Simulation summary

r2SCAN predicts that Ba (Im-3m) has a volume of 65.0 Å³ per atom. Experimentally, it has a volume of 63.44 Å³/atom (300 K, diffraction).

MACE-MPA-0 (machine-learned potential) predicts that Mg₄SnSiO₈ (P3m1, No. 156) (+0.5% uniaxial strain along [0001]) has a volume of 11.8 Å³ per atom.

PET-OMAD-S (machine-learned potential) predicts that PtCu₄Al₂ (R3m, No. 160) has a volume of 13.1 Å³ per atom.

PBE gives WZ InP a volume of 26.4 Å³ per atom. Experiment gives InP (F-43m) a volume of 25.27 Å³/atom (diffraction).

PBE gives GeSi₃ (R3m, No. 160) a volume of 21.2 Å³ per atom.

MACE-MPA-0 (machine-learned potential) gives SnGe₂SiO₈ (C2/m, No. 12) (+1.5% biaxial strain in the (001) plane) a volume of 10.1 Å³ per atom.

SevenNet-0 (machine-learned potential) gives Pb₂OF₅ (C2/m, No. 12) a volume of 17.0 Å³ per atom.

PET-MAD-S 1.6 (machine-learned potential) gives Na₂KBiF₆ (Fm3̄m, No. 225) a volume of 20.7 Å³ per atom.

rev-vdW-DF2 gives SnZnS₂ (Pm, No. 6) (-1.5% biaxial strain in the (010) plane) a volume of 24.2 Å³ per atom.

PBE predicts that Zn₄SnGeSi₂N₈ (P1, No. 1) (-2% biaxial strain in the (001) plane) has a volume of 11.4 Å³ per atom.

revPBE predicts that SrBiSi₂ (P4/mmm, No. 123) (at 0.5 GPa) has a volume of 25.0 Å³ per atom.

PBEsol gives ScBN₂ (R3m, No. 160) a volume of 9.8 Å³ per atom.